Simulation summary

1. Ga4As3Bi (Pmm2): r²SCAN computed band gap 0.00 eV
2. ordered InAs0.4Sb0.6 (R3m): PBEsol computed band gap 0.00 eV [expt.: InAs0.4Sb0.6 (alloy, F-43m): optical gap = 0.1 eV (298 K, approximate composition of gap minimum; may be raised by Moss-Burstein shift, optical absorption)]
3. Sc2Ge2Te5 (P-3m1), +1% biaxial strain in the (11-20) plane, other dimensions held: HSE06 computed band gap 1.15 eV
4. La2Co3 (Cmce), +2% equibiaxial strain in (001), other strain components zero: PBEsol computed band gap 0.00 eV
5. ordered Sr0.5Ca0.5F2 (R-3m): GW (G₀W₀@PBE) computed band gap 10.26 eV
6. MgBi2 (Cmcm): WC computed band gap 0.00 eV
7. Ca2As (Fm-3m): LDA (VWN) computed band gap 0.00 eV
8. NaEuGa6 (P4/mmm): LDA computed band gap 0.00 eV
9. HfNbNO3 (P21), (001) in-plane biaxial strain of -0.5%: PBEsol computed band gap 2.55 eV
10. Li4In2GaBi (R-3m): PBEsol computed band gap 0.00 eV
11. antiperovskite Ti3AlN, -3% uniaxial deformation along [110]: PBEsol computed band gap 0.00 eV
12. Ga3PAs2 (P3m1): GW (G₀W₀@LDA) computed band gap 1.24 eV
13. Mg2Co3Cu3C2 (P-4m2), pressurized to 2.5 GPa: r²SCAN computed band gap 0.00 eV
14. CdSe (F-43m), lattice parameters set to CdS values: LDA computed band gap 0.58 eV [expt.: unstrained CdSe (zincblende, F-43m): band gap = 1.7 eV (300 K)]
15. WSiC2 (Cm), (001) in-plane biaxial strain of -0.8%: r²SCAN computed band gap 0.00 eV
16. Al5N2PAs2 (R3m), -0.8% uniaxial strain along [0001]: PBE computed band gap 0.00 eV
17. Ta2WMo2C5 (P3m1), (0001) in-plane biaxial strain of +1%: vdW-DF-C09 computed band gap 0.00 eV
18. Bi2S3 (R-3m): PBEsol+D3(BJ) computed band gap 0.25 eV [expt.: Bi2S3 (orthorhombic, Pnma): band gap = 1.25 eV]
19. ordered In0.5Ga0.5Te, 2D slab: HSE06 computed band gap 1.94 eV
20. CaS (Fm-3m), lattice parameters set to CaSe values: GW (G₀W₀@PBE) computed band gap 4.47 eV [expt.: unstrained CaS (Fm-3m): band gap = 4.4 eV]
21. MoS2, 2D slab: r²SCAN computed band gap 1.67 eV
22. SrTiO3 (P4mm): GW (G₀W₀@PBE) computed band gap 3.35 eV [expt.: SrTiO3 (perovskite, Pm-3m): band gap = 3.3 eV]
23. KAgO (I4/mmm), +4.5% shear strain between [110] and [001]: HSE06@PBE computed band gap 2.97 eV
24. CsH2PO4 (P21/m), -1.5% uniaxial strain along [001]: HSE06 computed band gap 7.11 eV